DFT results

## InB3N3P in Pmm2
MACE-MPA-0+D3(BJ) (machine-learned potential) results
remark: without LO-TO splitting
ω$_{max}$(Γ): 1268 cm-1

## Hf$_{2}$Nb$_{3}$N$_{5}$ in R$\bar{3}$m
PET-OMAD-S (machine-learned potential) results
remark: without LO-TO splitting
ω$_{max}$(Γ): 579 cm-1

## Li$_{3}$Ag in Fm$\bar{3}$m, +1.6% biaxial strain in the (001) plane
DFT-PBEsol results
remark: without LO-TO splitting
ω$_{max}$(Γ): 368 cm-1

## Ga3AlP3Sb in Pmm2
GFN1-xTB (tight binding) results
remark: without LO-TO splitting
ω$_{max}$(Γ): 369 cm-1

## InAlN2 in R3m, on the lattice of InGaN2
DFT-PBEsol results
remark: without LO-TO splitting
ω$_{max}$(Γ): 680 cm-1

## Sn$_{2}$GeSe$_{6}$, two-dimensional (2D) nanosheet
DFT-PBEsol results
remark: without LO-TO splitting
ω$_{max}$(Γ): 275 cm-1

## TaAlN$_{2}$ in P$\bar{3}$m1
DFT-PBE results
remark: without LO-TO splitting
ω$_{max}$(Γ): 685 cm-1

## In$_{4}$Al$_{2}$P$_{5}$As in Pmm2
DFT-PBEsol results
remark: without LO-TO splitting
ω$_{max}$(Γ): 413 cm-1

## Hg$_{3}$S$_{2}$Se in P3m1
PET-OMat-S (machine-learned potential) results
remark: without LO-TO splitting
ω$_{max}$(Γ): 252 cm-1

## TiSiO$_{4}$ (titanium orthosilicate) in C2
rigid-ion Morse (force field) results
remark: without LO-TO splitting
ω$_{max}$(Γ): 1066 cm-1

## Li2ScTaS4 in P2/m
PET-OMAD-S (machine-learned potential) results
remark: without LO-TO splitting
ω$_{max}$(Γ): 383 cm-1

## HgCdSe$_{2}$ in P3m1, at 1 GPa
rev-vdW-DF2 results
remark: without LO-TO splitting
ω$_{max}$(Γ): 180 cm-1

## LiScS2 in R-3m, -1% biaxial strain in the (0001) plane
DFT-PBE results
remark: without LO-TO splitting
ω$_{max}$(Γ): 374 cm-1

## wurtzite GaN in P63mc
MACE-MPA-0 (machine-learned potential) results
remark: without LO-TO splitting
ω$_{max}$(Γ): 652 cm-1
experimental value: highest zone-centre phonon 692 cm⁻¹ (300 K, inelastic x-ray scattering)

## Cu$_{2}$InGaO$_{4}$ in P$\bar{3}$m1, +1.12% shear strain between [1-100] and [0001]
SevenNet-l3i5 (machine-learned potential) results
remark: without LO-TO splitting
ω$_{max}$(Γ): 692 cm-1

## Al$_{3}$AsSb$_{2}$ in Imm2
revPBE+D3(BJ) results
remark: without LO-TO splitting
ω$_{max}$(Γ): 358 cm-1

## RbO$_{3}$Br in R3m, on the lattice of CsO3Br
PET-OMAD-S (machine-learned potential) results
remark: without LO-TO splitting
ω$_{max}$(Γ): 770 cm-1

## Sn$_{3}$PtS$_{8}$ in R$\bar{3}$m, -0.8% biaxial strain in the (0001) plane
DFT-PBEsol results
remark: without LO-TO splitting
ω$_{max}$(Γ): 337 cm-1

## Zr2Nb2MoC5 in R-3m
PET-OMat-S (machine-learned potential) results
remark: without LO-TO splitting
ω$_{max}$(Γ): 628 cm-1

## MnCoAlSi in F$\bar{4}$3m, +1.5% uniaxial strain along [111]
PET-OMat-S (machine-learned potential) results
remark: without LO-TO splitting
ω$_{max}$(Γ): 363 cm-1

## PbZr$_{3}$O$_{4}$F$_{6}$ in Fm$\bar{3}$m, at 4 GPa
DFT-PBEsol results
remark: without LO-TO splitting
ω$_{max}$(Γ): 666 cm-1

## TiTa$_{2}$ in P$\bar{3}$m1
DFT-PBEsol results
remark: without LO-TO splitting
ω$_{max}$(Γ): 159 cm-1

## rocksalt indium(III) nitride, on the lattice of ScN
MACE-MPA-0 (machine-learned potential) results
remark: without LO-TO splitting
ω$_{max}$(Γ): 348 cm-1
experimental value: InN (F-43m): highest zone-centre phonon 457 cm⁻¹ (film, Raman scattering)

## YPb$_{2}$TaO$_{6}$ in Amm2
DFT-PBE results
remark: without LO-TO splitting
ω$_{max}$(Γ): 768 cm-1

## Ta$_{4}$CN in P31m
SevenNet-0 (machine-learned potential) results
remark: without LO-TO splitting
ω$_{max}$(Γ): 584 cm-1

## zincblende indium(III) arsenide in F$\bar{4}$3m, +2% biaxial strain in the (110) plane
SevenNet-l3i5 (machine-learned potential) results
remark: without LO-TO splitting
ω$_{max}$(Γ): 196 cm-1
experimental value: unstrained InAs (F-43m): highest zone-centre phonon 221.8 cm⁻¹ (polycrystal, 295 K, micro-Raman)

## CoNiAl2 in P4/mmm, at 16 GPa
DFT (LDA) results
remark: without LO-TO splitting
ω$_{max}$(Γ): 445 cm-1

## YSn$_{3}$ in Fm$\bar{3}$m, on the lattice of YCd3
DFT-r2SCAN results
remark: without LO-TO splitting
ω$_{max}$(Γ): 154 cm-1

## LaPd$_{2}$Si$_{3}$ in P6/mmm
DFT-r2SCAN results
remark: without LO-TO splitting
ω$_{max}$(Γ): 332 cm-1

## HfV$_{2}$WN$_{2}$ in P4mm
PET-OMat-S (machine-learned potential) results
remark: without LO-TO splitting
ω$_{max}$(Γ): 625 cm-1

## SrCaNCl in R3m, +3.6% biaxial strain in the (0001) plane
DFT-PBE results
remark: without LO-TO splitting
ω$_{max}$(Γ): 364 cm-1

## LaY$_{2}$ScO$_{6}$ in P3m1
MACE-MPA-0 (machine-learned potential) results
remark: without LO-TO splitting
ω$_{max}$(Γ): 613 cm-1